First-principles data

With r2SCAN, we obtain for triclinic In4Al2As5Sb [P1] a lattice constant a of 4.269 Å, a lattice constant b of 7.397 Å, a lattice constant c of 11.30 Å, a density of 5.076 g/cm³, a mean distance to the nearest neighbour of 2.562 Å and a shortest distance from Sb to its first shell of neighbours of 2.713 Å.
Calculations on Ag11CuSn4 [Pmm2] (+2.4% biaxial strain in the (001) plane) with PBE yield a lattice constant a of 4.910 Å, a lattice constant b of 6.206 Å, a lattice constant c of 10.21 Å, a density of 9.207 g/cm³, a mean distance to the nearest neighbour of 2.939 Å and a shortest distance from Sn to its first shell of neighbours of 2.925 Å.
Calculations on hexagonal WPF [P-6m2] with rev-vdW-DF2 yield a lattice constant a of 2.832 Å, a lattice constant c of 12.95 Å, a density of 8.632 g/cm³ and a mean distance to the nearest neighbour of 2.415 Å.
Calculations on tetragonal Si5C3Ge2 [I-4m2] (external pressure of 4.5 GPa) with PBE yield a lattice constant a of 3.329 Å, a lattice constant c of 24.73 Å, a density of 3.900 g/cm³, a mean distance to the nearest neighbour of 2.041 Å, a shortest distance from C to its first shell of neighbours of 1.936 Å and a longest distance from C to its first shell of neighbours of 1.950 Å.
With PBE+U, we obtain for ErGdNiSb2 [P63mc] a lattice constant a of 4.426 Å and a lattice constant c of 14.35 Å.
With PBE, we obtain for monoclinic PtPd5Ge2Si [Pm] (under uniaxial strain of -2% in the [100] direction) a lattice constant a of 6.508 Å, a lattice constant b of 3.594 Å, a lattice constant c of 6.660 Å, a density of 10.93 g/cm³, a mean distance to the nearest neighbour of 2.492 Å and a shortest distance from Si to its first shell of neighbours of 2.448 Å.
With PBE, we obtain for CrSi2 [P6422] (at 4.5 GPa) a lattice constant a of 4.371 Å, a lattice constant c of 6.319 Å, a density of 5.153 g/cm³, a mean distance to the nearest neighbour of 2.455 Å, a shortest distance from Cr to its first shell of neighbours of 2.456 Å and a longest distance from Cr to its first shell of neighbours of 2.527 Å. Experimentally, CrSi2 (P6222) at ambient pressure has a density of 4.99 g/cm³ (298 K, X-ray density). Experimentally, CrSi2 (hexagonal, P6222) at ambient pressure has a = 4.431, c = 6.371 Å.
Calculations on orthorhombic GeSi2O6 [C222] (external pressure of 6 GPa) with PBEsol yield a lattice constant a of 5.067 Å, a lattice constant b of 8.779 Å, a lattice constant c of 5.629 Å, a density of 2.982 g/cm³, a mean distance to the nearest neighbour of 1.614 Å and a shortest distance from Ge to its first shell of neighbours of 1.719 Å.
With r2SCAN, we obtain for Sn2Ge2Se3Te [P4/mmm] a lattice constant a of 5.912 Å, a lattice constant c of 5.972 Å, a density of 5.944 g/cm³, a mean distance to the nearest neighbour of 2.956 Å, a shortest distance from Se to its first shell of neighbours of 2.956 Å and a longest distance from Se to its first shell of neighbours of 2.986 Å.
Calculations on orthorhombic Ge2SbS2I3 [Cmcm] (external pressure of 1 GPa) with rev-vdW-DF2 yield a lattice constant a of 4.112 Å, a lattice constant b of 13.47 Å, a lattice constant c of 15.61 Å, a density of 5.468 g/cm³, a mean distance to the nearest neighbour of 2.744 Å and a shortest distance from I to its first shell of neighbours of 3.003 Å.
Calculations on hexagonal Ru4HgPb [P-6m2] with PBEsol yield a lattice constant a of 4.570 Å, a lattice constant c of 5.366 Å, a density of 13.89 g/cm³ and a mean distance to the nearest neighbour of 2.582 Å.
Calculations on tetragonal LuYAl2O6 [P4/mmm] (external pressure of 4 GPa) with PBEsol yield a lattice constant a of 3.636 Å, a lattice constant c of 7.272 Å, a density of 7.147 g/cm³, a mean distance to the nearest neighbour of 1.965 Å, a shortest distance from O to its first shell of neighbours of 1.806 Å and a longest distance from O to its first shell of neighbours of 1.830 Å.
Calculations on monoclinic CuInW2O8 [C2/c] (biaxially strained by +0.5% in the (001) plane) with PBEsol yield a lattice constant a of 9.592 Å, a lattice constant b of 11.69 Å, a lattice constant c of 4.959 Å, a density of 8.051 g/cm³, a mean distance to the nearest neighbour of 1.899 Å and a shortest distance from Cu to its first shell of neighbours of 2.034 Å. When CuInW2O8 (C2/c) is measured, a = 9.658, b = 11.65, c = 4.986 Å (X-ray diffraction, on the paper's own axes).
Calculations on tetragonal GaAlSb2 [P-4m2] with PBE yield a lattice constant a of 4.401 Å, a lattice constant c of 6.209 Å, a density of 4.697 g/cm³, a mean distance to the nearest neighbour of 2.693 Å, a shortest distance from Ga to its first shell of neighbours of 2.693 Å and a longest distance from Ga to its first shell of neighbours of 2.693 Å.
With PBE, we obtain for orthorhombic Zr3S4 [Cmmm] (biaxially strained by +1.5% in the (100) plane) a lattice constant a of 7.271 Å, a lattice constant b of 10.35 Å, a lattice constant c of 3.720 Å, a density of 4.768 g/cm³, a mean distance to the nearest neighbour of 2.597 Å and a shortest distance from Zr to its first shell of neighbours of 2.588 Å.
Calculations on rhombohedral Fe2Rh8As3P2 [R-3m] with PBE yield a lattice constant a of 3.972 Å and a lattice constant c of 48.74 Å.
With PBE, we obtain for monoclinic Cr2WMoN4 [Cm] (biaxially strained by -1.2% in the (100) plane) a lattice constant a of 11.99 Å, a lattice constant b of 2.763 Å, a lattice constant c of 4.784 Å, a density of 10.05 g/cm³, a mean distance to the nearest neighbour of 2.064 Å and a shortest distance from W to its first shell of neighbours of 2.065 Å.
Calculations on Mn2FeCo [Immm] (+1.6% biaxial strain in the (001) plane) with PBEsol yield a lattice constant a of 2.768 Å, a lattice constant b of 4.011 Å, a lattice constant c of 7.888 Å, a density of 8.517 g/cm³, a mean distance to the nearest neighbour of 2.405 Å and a shortest distance from Fe to its first shell of neighbours of 2.400 Å.
Calculations on MgZnAl4O8 [F-43m] (at 5 GPa) with PBE yield a lattice constant a of 8.102 Å, a density of 4.066 g/cm³, a mean distance to the nearest neighbour of 1.924 Å, a shortest distance from Al to its first shell of neighbours of 1.917 Å, a longest distance from Al to its first shell of neighbours of 1.924 Å and a change in volume of -2.525 %.
Calculations on tetragonal Ge2Si [I-4m2] (biaxially strained by -1% in the (001) plane) with r2SCAN yield a lattice constant a of 3.912 Å, a lattice constant c of 16.86 Å, a density of 4.464 g/cm³, a mean distance to the nearest neighbour of 2.401 Å, a shortest distance from Ge to its first shell of neighbours of 2.394 Å and a longest distance from Ge to its first shell of neighbours of 2.432 Å.
With r2SCAN, we obtain for SnSiO4 [Cc] (+1.2% uniaxial strain along [010]) a lattice constant a of 9.617 Å, a lattice constant b of 5.091 Å, a lattice constant c of 8.883 Å, a density of 3.535 g/cm³, a mean distance to the nearest neighbour of 1.671 Å and a shortest distance from Si to its first shell of neighbours of 1.607 Å.
Calculations on InGa2Al3P6 [Cm] with PBEsol yield a lattice constant a of 12.95 Å, a lattice constant b of 3.905 Å, a lattice constant c of 11.06 Å, a density of 3.419 g/cm³, a mean distance to the nearest neighbour of 2.370 Å and a β of the conventional cell of 115.2 °.
Calculations on monoclinic Ni2Cu3 [C2/m] (biaxially strained by +1.5% in the (100) plane) with PBEsol yield a lattice constant a of 8.269 Å, a lattice constant b of 2.522 Å, a lattice constant c of 6.186 Å, a density of 9.242 g/cm³, a mean distance to the nearest neighbour of 2.468 Å and a shortest distance from Ni to its first shell of neighbours of 2.457 Å.
Calculations on cubic strontium stannate [Pm-3m] (external pressure of 20 GPa) with PBEsol yield a lattice constant a of 3.930 Å, a density of 6.958 g/cm³, a mean distance to the nearest neighbour of 2.128 Å and a mean distance from the Sn site to its 6 nearest neighbours of 1.965 Å. Measurements on SrSnO3 (orthorhombic, Pnma) at ambient pressure find a density of 6.56 g/cm³ (powder, X-ray density).